DFT results

According to EAM (force field), Co1 Cu3 Pt3 (Imm2) has a bulk modulus B of 173 GPa.
According to AM05, wurtzite indium(III) phosphide (P6_3mc) has a bulk modulus B of 64 GPa. In experiments on InP (F-43m), the bulk modulus is 71 GPa (from measured elastic constants).
At the PET-OMAD-S (machine-learned potential) level, M-type LuTaO4 (C2/c) shows a bulk modulus B of 138 GPa.
At the MACE-MPA-0 (machine-learned potential) level, Al1 Cu1 Mn6 (P4/mmm) shows a bulk modulus B of 114 GPa.
According to MACE-MPA-0 (machine-learned potential), SnSi4C5 (P3m1) has a bulk modulus B of 193 GPa.
According to MEAM (force field), B2 PtAl (Pm-3m) has a bulk modulus B of 242 GPa.
At the PET-OMat-S (machine-learned potential) level, Fe3Zn (Pm-3m) shows a bulk modulus B of 130 GPa.
According to GGA-PBEsol, zinc-blende gallium bismide (F-43m) has a bulk modulus B of 42 GPa.
At the GGA-PBEsol level, B1 yttrium mononitride shows a bulk modulus B of 171 GPa.
According to MACE-MPA-0 (machine-learned potential), SiGe (Imm2) has a bulk modulus B of 66 GPa.
According to GGA-PBEsol, CsCl-type PdMg has a bulk modulus B of 104 GPa.
According to PET-OMat-S (machine-learned potential), Pb1 Si9 (I-4) has a bulk modulus B of 77 GPa.
According to MACE-MPA-0 (machine-learned potential), Fe1 Ru1 Ta2 (P4/mmm) has a bulk modulus B of 229 GPa.
According to SevenNet-l3i5 (machine-learned potential), Zn3SSeTe (P3m1) has a bulk modulus B of 53 GPa.
At the PBE+rVV10L level, fcc gold shows a bulk modulus B of 152 GPa. As measured, it has a bulk modulus of 167 GPa.
At the MACE-MPA-0 (machine-learned potential) level, Nb1 O3 Pb1 (Pm-3m) shows a bulk modulus B of 176 GPa.
According to GGA-PBEsol, ilmenite sodium metaantimonate (R-3) has a bulk modulus B of 78 GPa.
According to PET-MAD-S 1.6 (machine-learned potential), Nb1 W5 (Cmmm) has a bulk modulus B of 210 GPa.
According to GGA-PBE, Cd1 Sb2 (Pna2_1) has a bulk modulus B of 32 GPa.
At the LDA level, hexagonal-diamond Ge (P63/mmc) shows a bulk modulus B of 73 GPa. Experiment gives Ge (diamond, Fd-3m) a bulk modulus of 75 GPa (300 K).
According to PBE+D3(BJ), Ga4TeSe3 (P3m1) has a bulk modulus B of 30 GPa.
At the MACE-MPA-0 (machine-learned potential) level, Zr2S3Se (Imm2) shows a bulk modulus B of 29 GPa.
According to MACE-MPA-0 (machine-learned potential), Ga2 Mg1 Sb2 (R-3m) has a bulk modulus B of 40 GPa.
At the GGA-PBE level, O6 Sn1 Sr1 Ti2 (P4/mmm) shows a bulk modulus B of 173 GPa.
At the MACE-MPA-0+D3(BJ) (machine-learned potential) level, As1 Bi1 S1 Te2 (R3m) shows a bulk modulus B of 17 GPa.
According to SevenNet-l3i5 (machine-learned potential), Al2 Ni1 Ti1 (P3m1) has a bulk modulus B of 114 GPa.
According to r²SCAN, Cd1 S1 Te5 Zn5 (P3m1) has a bulk modulus B of 50 GPa.
At the CHGNet 0.3.0 (machine-learned potential) level, Hf1 Ru1 (Pm-3m) (fixed HfCo cell) shows a bulk modulus B of 296 GPa.
At the SevenNet-0 (machine-learned potential) level, Mg2AuCd (Fm-3m) shows a bulk modulus B of 64 GPa.
At the GGA-PBEsol level, H3 Mg3 Sb1 (Pm-3m) shows a bulk modulus B of 40 GPa.
According to GGA-PBEsol, ordered Sn0.25Si0.75 (P-4m2) (fixed GeSi3 cell) has a bulk modulus B of 123 GPa.
At the LDA level, Br2 Cs3 H1 (P-6m2) shows a bulk modulus B of 15 GPa.